Computed values

## La4Cu3MoO12 [No. 59], temperature: 300
Boltzmann equation in PET-OMat, on a structure that the potential relaxed and DFT didn't results
average κ_L at 300 K (MLIP, BTE): 2.04 W/(m K)
phonon thermal conductivity in the direction of highest conductivity at 300 K from Boltzmann transport calculations with an ML potential: 2.25 W/(m K)
smallest eigenvalue of κ_lat (ML potential, phonon BTE, T = 300 K): 1.84 W/(m K)
κ_L,max/κ_L,min at 300 K (MLIP, BTE): 1.22
directionally averaged lattice thermal conductivity κ_L of the isotopically pure crystal at 300 K from the phonon BTE with an ML potential: 2.06 W/(m K)
phonon ⟨Γ/ω⟩ at 300 K (MLIP, BTE): 4.00 %

## Zr4O7(O2) [P1]
r²SCAN results
density: 5.81 g cm⁻³
formation energy with respect to competing phases: 120 meV per atom
energy of cohesion: 7.05 eV atom⁻¹

## Pd3Se4 [C2/m]
r2SCAN+rVV10 results
volume: 19 Å^3/atom

## RhGa6 [No. 15], (111)-oriented surface
r²SCAN results
specific surface energy: 0.8 J/m²

## Rh2MoO6 [No. 136]
HSE results
total magnetic moment per atom: 0.0 Bohr magnetons per atom

## BeSiN2 [P-4m2]
r2SCAN, at 300 K with vibrations results
equilibrium volume at 300 K (r2SCAN + phonons): 8.37 Å^3/atom
experiment: BeSiN2 (Pna21): volume 8.36 Å³/atom (diffraction)

## Ba4YBi2TaO12 [No. 146]
G0W0 from r2SCAN results
calculated G0W0 direct quasiparticle gap: 2.83 eV

## GeClF [No. 198], (100)-oriented surface
r²SCAN results
specific surface energy: 0.1 J/m²

## TlSbSe2 [No. 15]
r2SCAN+rVV10 results
total magnetic moment per atom: 0.0 Bohr magnetons per atom

## PbSc2O2 [No. 139]
r²SCAN results
total magnetic moment per atom: 0.0 Bohr magnetons per atom

## SrCa2Co3N3 [Pmmm]
r²SCAN results
calculated E_gap: 0.2 eV

## GeAsTe3 [R-3], temperature: 600, bands: hse06, carriers: holes, doping: 19
perturbation theory (r2SCAN) results
AMSET input high-frequency relative permittivity: 20.2

## orthorhombic perovskite ScVO3
r2SCAN+U results
formation energy from the elements: -3.2 eV atom⁻¹

## PmPt2B2C [No. 123]
anisotropic Eliashberg theory in r2SCAN results
superconducting transition temperature from anisotropic Eliashberg theory with the r2SCAN functional: 14.0 K

## Na2Si2S5 [Cmcm]
r2SCAN+rVV10 results
K_0: 24 GPa

## Mg3Sb2Se6 [No. 12], (130)-oriented surface
r²SCAN results
specific surface energy: 0.2 J/m²

## Mg2PdAgSnSb [No. 25]
r2SCAN+rVV10 results
formation energy from the elements: -0.4 eV atom⁻¹

## NaInSb3As [Pnma], temperature: 300
r²SCAN results
c-axis lattice thermal conductivity at 300 K from the Boltzmann transport equation with r2SCAN: 0.41 W/(m K)

## orthorhombic GdTiO3, (121)-oriented surface
r²SCAN results
specific surface energy: 1.4 J/m²

## BaWSiN4 [P63]
r²SCAN results
shear modulus G: 49 GPa
Young's modulus: 123 GPa

## GaAsO4 (gallium orthoarsenate) [No. 109], temperature: 300, bands: hse06, carriers: electrons, doping: 19
strained cells' stresses (r2SCAN) results
longitudinal modulus used as AMSET input: 369 GPa

## In2Ga3O6N [No. 44]
HSE results
calculated E_gap: 2.5 eV

## Na3Li3Lu4O9 [No. 10]
HSE06, of the electrons alone, at long wavelengths results
optical anisotropy Δn: 0.167
RI: 1.788

## Ga5AsTe4 [No. 160]
HSE06+D3 results
total magnetic moment per atom: 0.0 Bohr magnetons per atom